NiPtCo2 (space group #47) by DFT-LDA => formation energy per atom 0.0 eV per atom
NiPd6Co2 (space group #69), biaxial ε∥ = -0.75%, (001) plane by EAM (force field) => mean atomic volume 14 Å^3/atom
Ge6SSe4Te (space group #8) by DFT (PBEsol) => calculated smallest valence-to-conduction band gap at the same k-point 0.196 eV
Cu5Co9 (space group #38), biaxial ε∥ = +1.2%, (001) plane by DFT (PBEsol) (remark: doubtful) => energy difference ΔE with respect to the unstrained lattice 3.419 meV/atom
NiAs-type ZrTe (space group #194) by DFT (PBEsol) => density of states within about 0.2 eV of the Fermi energy 0.352 states/eV per atom, ΔE (vs. I41md phase) 40.60 meV/atom
ZnBaO2 (space group #152) by r²SCANh => calculated smallest valence-to-conduction band gap at the same k-point 3.713 eV
PtCo4Ti (space group #216) by DFT (PBEsol) => min. optical phonon freq. at Γ (imag. as negative) 85.41 cm^-1
NbTlNa2O4 (space group #121) by r2SCAN meta-GGA => mean atomic volume 16 Å^3/atom
CuInSnTeSe3 (space group P1), -1.2% uniaxial strain along [010] by DFT (PBEsol) => mean atomic volume 27 Å^3/atom
YV2Al4 (space group I4/mmm) by SOGGA => density of states within about 0.2 eV of the Fermi energy 0.606 states/eV per atom
AuHf3N (space group #221), biaxial ε∥ = -1%, (110) plane by r²SCAN+D3(BJ)-ATM => density of states within about 0.2 eV of the Fermi energy 0.498 states/eV per atom, energy difference ΔE with respect to the unstrained lattice 3.395 meV/atom, mean in-plane stress σ∥ (positive = tensile) -3.340 GPa
HfTaZr (space group P4/nmm) by DFT (PBEsol) => density 12.34 g/cm^3, mean nearest-neighbor separation 2.910 Å, cell length a 3.420 Å, lattice constant c 10.37 Å, minimum pair distance r_min around Ta sites 2.905 Å
AuRu9Fe2 (space group #123) by SCAN (remark: doubtful) => density of states within about 0.4 eV of the Fermi energy 1.002 states/eV per atom, spin polarisation near the Fermi level 3.00 %, maximum spin magnetic moment on a single atom 2.716 Bohr magnetons
Bi2BaS6 (space group #162) by MACE-MPA-0 (machine-learned potential) => formation energy per atom -0.3 eV per atom
CdS (space group #186) by DFT (PBEsol) => mean atomic volume 25 Å^3/atom; vs expt.: CdS (F-43m): volume 24.81 Å³/atom (diffraction)
ZnAs2Te (space group R3m) by rev-vdW-DF2 => second-order elastic constant C13 28.50 GPa, second-order elastic constant C33 86.88 GPa, second-order elastic constant C44 23.43 GPa, VRH Poisson's ratio 0.289
CrTi2 (space group #139), biaxial ε∥ = +3%, (001) plane by DFT-LDA => density of states within about 0.2 eV of the Fermi energy 1.793 states/eV per atom, average Fermi velocity 2.373 10⁵ m/s, energy difference ΔE with respect to the unstrained lattice 17.34 meV/atom, mean in-plane stress σ∥ (positive = tensile) 6.654 GPa
CSe2 (space group P42/mnm), at 2 GPa by r²SCAN+D3(BJ) => conduction-band effective mass 0.71 m₀
Ni6Se (space group #166) by PBEsol+DMFT => largest paramagnetic-state d-shell local moment at long times 0.300 Bohr magnetons, largest instantaneous d-shell magnetic moment 1.026 Bohr magnetons, effective mass enhancement 2.014
Nb2NiAl3 (space group R-3m) by DFT-LDA => density of states within about 0.2 eV of the Fermi energy 0.617 states/eV per atom, Hill shear modulus 117.0 GPa, polycrystalline Young's modulus (Hill) 288.1 GPa, second-order elastic constant C11 334.2 GPa, second-order elastic constant C12 79.49 GPa, second-order elastic constant C13 112.8 GPa
MgPtGa (space group I4mm) by DFT-LDA => mean atomic volume 15 Å^3/atom
Ge6H22N2O6P2 (space group P21/c) by PBE0 => calculated smallest valence-to-conduction band gap at the same k-point 5.486 eV
C10H12O8 (space group #2), under 6 GPa pressure by DFT-LDA => conduction-band effective mass 3.54 m₀
Pt2SnSe6 (space group #12), under uniaxial strain of +1% in the [010] direction by HSE06+D3(BJ) => calculated smallest valence-to-conduction band gap at the same k-point 1.507 eV
RhIrSi2 (space group #11), biaxial ε∥ = -0.5%, (010) plane by OFR2 (remark: doubtful: the average over energy may be far from the value at the Fermi level itself, and can even change the other way) => density of states within about 0.2 eV of the Fermi energy 0.367 states/eV per atom
β-SnS (space group #63), under uniaxial strain of +1.6% in the [010] direction by TASK => energy at which optical absorption first reaches 10 per micrometre 2.040 eV, reflectivity at 589 nm 40.52 %, refractive index at 589 nm 4.423, optical constant k at λ = 589 nm 0.580, refractive index at 193 nm 1.344, optical constant k at λ = 193 nm 2.048; vs expt.: unstrained SnS (orthorhombic): refractive index 3.6 (single crystal, infrared, extrapolated to zero wavelength, excluding lattice and free-carrier parts, infrared reflection)
C4S6 (space group #14), under 6 GPa pressure by DSH => calculated energy gap 1.9 eV
CN (space group #186) by MS-PBEl => mean atomic volume 6 Å^3/atom
CuFeCl3Br (space group P1) by r2SCAN meta-GGA => maximum spin magnetic moment on a single atom 3.783 Bohr magnetons
Ca2KCsAs2 (space group #99) by DFT (PBEsol) => formation energy per atom -0.9 eV per atom
Cr2OTeI2 (space group #59), under 1 GPa pressure by HSE12 => maximum spin magnetic moment on a single atom 2.871 Bohr magnetons
CrMnNb4B4 (space group #83) by MACE-MPA-0 (machine-learned potential) (remark: without LO-TO splitting) => highest phonon wavenumber at q = 0 (without LO–TO splitting) 674 cm^-1